With r2SCAN meta-GGA, we obtain for cubic Cs₂NaInH₆ (Fm3̄m, cubic) a calculated largest energy gap near the Fermi level of 1.770 eV and a calculated energy separation between the highest filled and lowest empty states of 1.770 eV.

Calculations on Ga substituting for Ti in MgTiF6 (R-3) (1 in 4) with HSE06 hybrid DFT (remark: doubtful: the run may have ended in a false, metastable or unconverged electronic or spin state) yield a calculated largest energy gap near the Fermi level of 6.298 eV and a calculated energy separation between the highest filled and lowest empty states of 0.000 eV.

Calculations on rhombohedral Cd₃Zn₄Se₇ (R3, rhombohedral) with HSE06 hybrid DFT yield a calculated largest energy gap near the Fermi level of 1.886 eV and a calculated energy separation between the highest filled and lowest empty states of 1.886 eV.

With HSE06 hybrid DFT, we obtain for B substituting for Zn (site 2 of 3) in Zn₃S₂Se (P2₁, no. 4) (1/12 substitution) a calculated largest energy gap near the Fermi level of 2.715 eV and a calculated energy separation between the highest filled and lowest empty states of 0.000 eV.

Calculations on a Cs-for-Rb substitution (CsRb) (site 2 of 2) in monoclinic Rb₂ThSnS₄ (P2/m, monoclinic) (on 1 of 8 sublattice sites) with r2SCAN+rVV10 yield a calculated largest energy gap near the Fermi level of 1.558 eV and a calculated energy separation between the highest filled and lowest empty states of 1.558 eV.

With DD-PBE0, we obtain for orthorhombic MgAlNO (Pca2₁, orthorhombic) a calculated largest energy gap near the Fermi level of 5.353 eV and a calculated energy separation between the highest filled and lowest empty states of 5.353 eV.

With ωB97X, we obtain for a neutral interstitial H atom (Hᵢ) in trigonal Mn₂Ga₂S₅ (P3̄m1, trigonal) (supercell of 36 atoms) (remark: not the ground state) a calculated largest energy gap near the Fermi level of 2.176 eV, a calculated energy separation between the highest filled and lowest empty states of 0.000 eV, a total spin magnetic moment of the cell of 39 Bohr magnetons and a largest local magnetic moment (spin contribution) of 4.500 Bohr magnetons. As measured, undoped Mn2Ga2S5 (P-3m1) has a band gap of 1.58 eV (powder, diffuse reflectance).

With DD-RSH-CAM, we obtain for an As-for-Bi substitution (AsBi) (site 3 of 3) in triclinic BiTeO₄ (P1, triclinic) (on 1 of 8 sublattice sites) a calculated largest energy gap near the Fermi level of 4.381 eV and a calculated energy separation between the highest filled and lowest empty states of 4.381 eV.

Calculations on Sr2CoGe2O7 (P-421m) with DD-r2SCANH (remark: doubtful) yield a calculated largest energy gap near the Fermi level of 4.408 eV.

With B1WC, we obtain for chalcopyrite MgSnSb₂ a calculated largest energy gap near the Fermi level of 1.276 eV and a calculated energy separation between the highest filled and lowest empty states of 1.276 eV.

Calculations on Al substituting for Mg in MgVO3 (Cmcm) (1 in 6) with HISS (remark: doubtful) yield a calculated largest energy gap near the Fermi level of 2.916 eV.

Calculations on rhombohedral K₂MgC₂O₆ (R3̄m, rhombohedral) with DFT (PBEsol) yield a calculated largest energy gap near the Fermi level of 4.082 eV and a calculated energy separation between the highest filled and lowest empty states of 4.082 eV.

Calculations on Mn substituting for Zn in Cd3ZnS3Te (Cm) (1 in 4) with DFT (PBEsol) yield a calculated largest energy gap near the Fermi level of 0.238 eV and a calculated energy separation between the highest filled and lowest empty states of 0.238 eV.

With r2SCAN meta-GGA, we obtain for a Te-for-Br substitution (TeBr) (site 1 of 3) in orthorhombic NaGaBr₄ (Pnma, orthorhombic) (on 1 of 16 sublattice sites) a calculated largest energy gap near the Fermi level of 1.832 eV and a calculated energy separation between the highest filled and lowest empty states of 0.721 eV.

With HSE06 hybrid DFT, we obtain for a Pd-for-Pt substitution (PdPt) (site 2 of 2) in triclinic PtSi₃As₂ (P1, triclinic) (on 1 of 6 sublattice sites) a calculated largest energy gap near the Fermi level of 0.640 eV and a calculated energy separation between the highest filled and lowest empty states of 0.640 eV.

Calculations on a Li-for-Pb substitution (LiPb) (next to 2 S, 1 Se and 3 Te) in rhombohedral Pb₈S₃SeTe₄ (R3̄m, rhombohedral) (on 1 of 16 sublattice sites) with r2SCAN+rVV10 yield a calculated largest energy gap near the Fermi level of 0.678 eV and a calculated energy separation between the highest filled and lowest empty states of 0.000 eV.